Simulation summary

* delafossite LaCuO2 (R-3m): HSE06 strongest IR peak position in HSE06 279 cm^-1, IR intensity of the strongest mode (HSE06) 1276 km/mol per formula unit, total IR intensity per unit volume (HSE06) 29.83 km/mol per Å³, HSE06 intensity of the strongest IR band as a share of the total IR intensity 59 %, highest Γ-point phonon frequency without LO–TO splitting (HSE06) 643 cm^-1 [measured: highest zone-centre phonon 652 cm⁻¹ (3-layer polytype, powder, Raman)]
* LiBO2 (C2/m): r2SCAN mass per unit volume 2.13 g/cm3, signed distance to the hull of all other phases (positive above) 237 meV per atom, cohesion energy 5.69 eV/atom [measured: LiBO2 (P21/c): density 2.18 g/cm³]
* InO(NO3) (P-1), carriers: electrons: HSE06 with spin-orbit coupling where it matters electron effective mass m* 0.61 m_0
* CoNi3Be4 (Im-3m): r²SCAN+rVV10 net magnetization 0.0 μ_B/atom
* Nb3W (Cmme): r2SCAN calculated band gap 0.0 eV
* rhombohedral ordered MgSe0.75S0.25 (R3m): HSE06 n-type Fermi surface complexity factor Nv*K* from HSE06 6.1, minimum eigenvalue of the electron effective mass tensor at the HSE06 level 0.35 m_0, HSE06 conduction-band effective mass in the heavy-mass direction 1.60 m_0, smallest HSE06-calculated vertical energy difference between the electron band and the next band near the CB edge 0.69 eV, assured electron Fermi-surface complexity factor Nv*K* at the HSE06 level 6.1, assured DOS mass md* for electrons from HSE06 1.55 m_0
* Mg13Se7S6 (P63): r2SCAN rigidity modulus 19 GPa, Young's modulus of elasticity 51 GPa
* LiCuTe (I-4c2), temperature: 600, bands: hse06, doping: 21: Boltzmann transport at a constant relaxation time (r²SCAN's bands fitted to HSE06's, with spin-orbit coupling) Seebeck coefficient at 600 K and a hole concentration of 10²¹ cm⁻³ in the constant relaxation time approximation 71 uV/K, conductivity effective mass m*c at 600 K for a hole concentration of 10²¹ cm⁻³ 0.70 m_0, complexity factor Nv*K* for p-type doping of 10²¹ carriers/cm³ at 600 K 2.3, maximum p-type power factor at 600 K (τ = 10 fs) 22.8 μW/(cm K²), (S²σ)_max for hole doping along the highest-PF axis (CRTA, τ = 10 fs, T = 600 K) 23.9 μW/(cm K²), p-type power factor anisotropy at 600 K (best-axis peak over worst-axis value at the same doping) 1.1
* tetragonal boron nitride (P42/mnm): a learned potential, Reuss's bound at 300 K, on a structure that the potential relaxed and DFT didn't Reuss-averaged bulk modulus BR at 300 K (ML potential) 174.8 GPa [measured: BN (zinc blende, F-43m): bulk modulus 400 GPa (300 K, adiabatic, derived from elastic constants)]
* cubic NaPtHg (F-43m): r2SCAN enthalpy of formation -0.1 eV/atom
* monoclinic TaO(AsO4) (C2): r2SCAN static dielectric constant 18
* orthorhombic HfTi2N2 (Immm): r2SCAN mass per unit volume 8.16 g/cm3, signed distance to the hull of all other phases (positive above) -17 meV per atom, cohesion energy 6.74 eV/atom, electronic density of states at the Fermi level N(EF) 0.40 per eV per atom